DFT results

compound; space group; functional; average volume per atom [Å^3/atom]; experiment
TiRb₂I₂Br₄; No. 139; r²SCAN+rVV10; 34.4; -
sodium sulfide Na₂S; No. 189; r²SCAN; 20.9; Na2S (Fm-3m): volume 23.39 Å³/atom (diffraction)
MgBaB₂O₅; No. 5; r²SCAN; 13.1; -
intermetallic Sc₅Mg₃Pd₂Cd₂; No. 216; r²SCAN; 21.6; -
Cs5MnO4; P-1; r²SCAN; 28.7; -
intermetallic CoPtBe₂; No. 139; r²SCAN; 9.9; -
Na2B4O6(C2O4); P1; r²SCAN; 11.8; -
lithium silver tin telluride Li₂Ag₂SnTe₄; No. 68; r²SCAN; 30.6; -
potassium technetium iodide K₂TcI₆; No. 14; r²SCAN+rVV10; 38.2; volume 38.60 Å³/atom (diffraction)
lead fluoride Pb₃F₁₀; No. 12; r²SCAN+rVV10; 18.6; -
barium samarium cobalt oxide BaSmCo₂O₅; No. 123; r²SCAN+U; 12.9; -
calcium lead fluoride CaPbF₆; No. 84; r²SCAN+rVV10; 12.8; -